First-principles data

AuBaAs [P-6m2, no. 187] was studied in optB88-vdW, where its V/N equals 28.3 Å^3/atom.
Measurements on Al2BaTe4 (P4/nbm) find a volume of 34.77 Å³/atom (diffraction). Within DFT-r2SCAN, Al2BaTe4 [I422, no. 97] is found to have a V/N of 36.1 Å^3/atom.
Within MACE-MPA-0 (machine-learned potential), Ga2Au2ScSr [P-3m1, no. 164] is found to have a V/N of 22.2 Å^3/atom.
Sr2Ni2OSe2F2 [I4/mmm] (at 12 GPa) was studied in DFT-PBEsol, where its V/N equals 13.7 Å^3/atom.
TiVCN [R3m, no. 160] (7.5 GPa) was studied in DFT-r2SCAN, where its V/N equals 9.0 Å^3/atom.
Within r²SCAN+rVV10, WPbBaO6 [P312, no. 149] is found to have a V/N of 16.2 Å^3/atom.
SnCs2Br4I2 [I4/mmm, no. 139] was studied in r²SCAN+D3(BJ)-ATM+SOC, where its V/N equals 38.8 Å^3/atom.
Within DFT (LDA), lithium indium ditelluride [P-3m1, no. 164] (4 GPa) is found to have a V/N of 23.3 Å^3/atom.
As measured, unstrained TiS3 (P21/m) has a volume of 18.12 Å³/atom (293 K, diffraction). Within HSE06+D3(BJ), TiS3 [Cmcm] (-1.5% biaxial strain in the (010) plane) is found to have a V/N of 17.1 Å^3/atom.
Within DFT-HSE06, ErGeS [P4/nmm, no. 129] is found to have a V/N of 20.4 Å^3/atom.
Within PET-OMat-S (machine-learned potential), Co2AlSi [P4/mmm] is found to have a V/N of 11.1 Å^3/atom.
OsLaSi3 [I4mm, no. 107] ((001) plane strained biaxially by -3%) was studied in DFT-PBEsol, where its V/N equals 17.3 Å^3/atom.
Experimentally, unstrained ZnTe (F-43m) has a volume of 28.22 Å³/atom (diffraction). zinc telluride (+1.6% strain applied along the [111] axis) was studied in PET-MAD-S 1.6 (machine-learned potential), where its V/N equals 28.8 Å^3/atom.
AlGa2In2As2P3 [Cm, no. 8] was studied in MACE-MPA-0+D3(BJ) (machine-learned potential), where its V/N equals 23.4 Å^3/atom.
ZrHf3N4 [Cmmm, no. 65] was studied in HISS, where its V/N equals 11.6 Å^3/atom.
Experiment gives CsAu3S2 (P-3m1) a volume of 28.11 Å³/atom (diffraction). Within DFT-PBEsol, CsAu3S2 [P-3m1] is found to have a V/N of 28.5 Å^3/atom.
SnSTe [I212121, no. 24] (-1% strain applied along the [100] axis) was studied in SevenNet-l3i5+D3(BJ) (machine-learned potential) (remark: doubtful: it relaxed to a cell whose proportions differ from the given one's by over 8%), where its V/N equals 32.8 Å^3/atom.
Within DFT (LDA), NaYIn2Br6 [R3] is found to have a V/N of 30.7 Å^3/atom.
Within DFT-r2SCAN, Ga3AlP2Bi2 [P3m1, no. 156] is found to have a V/N of 25.7 Å^3/atom.
Within HISS, Al3PdFe2 [P-3m1, no. 164] (remark: doubtful: a missing or small moment may come from starting with too little spin, or none) is found to have a V/N of 12.1 Å^3/atom.
Within MS1, HfSc2In [P4/mmm, no. 123] is found to have a V/N of 22.8 Å^3/atom.
Cu3GeN [Pm-3m, no. 221] was studied in PET-OMat-S (machine-learned potential), where its V/N equals 12.7 Å^3/atom.
Within HISS, AgPtZr6 [Pm-3, no. 200] is found to have a V/N of 20.7 Å^3/atom.
AlInPAs [Pmc21, no. 26] was studied in DFT-PBEsol, where its V/N equals 24.0 Å^3/atom.
Within DFT-PBEsol, AlScN2 [P3m1, no. 156] ((0001) plane strained biaxially by -0.8%) is found to have a V/N of 12.2 Å^3/atom.
Within BLYP, Al3YO6 [R3, no. 146] (+1.5% strain applied along the [0001] axis) is found to have a V/N of 10.3 Å^3/atom.
BiLu2SbO8 [C2, no. 5] was studied in DFT-r2SCAN, where its V/N equals 12.3 Å^3/atom.
Experimentally, HfSiO4 (I41/amd) has a volume of 10.73 Å³/atom (diffraction). reidite-type hafnium(IV) silicate was studied in r²SCAN+D3(BJ), where its V/N equals 9.6 Å^3/atom.
Rh6Gd2BC [Fm-3m, no. 225] was studied in DFT-PBEsol, where its V/N equals 14.3 Å^3/atom.
Within DFT-r2SCAN, Sn2AgCa3 [P4/mmm, no. 123] is found to have a V/N of 27.0 Å^3/atom.
In experiments on KNbO3 (Amm2), the volume is 12.94 Å³/atom (diffraction). Within MACE-MPA-0 (machine-learned potential), orthorhombic perovskite potassium metaniobate is found to have a V/N of 13.7 Å^3/atom.
Si2GeSn [Cm, no. 8] was studied in DFT-r2SCAN, where its V/N equals 19.5 Å^3/atom.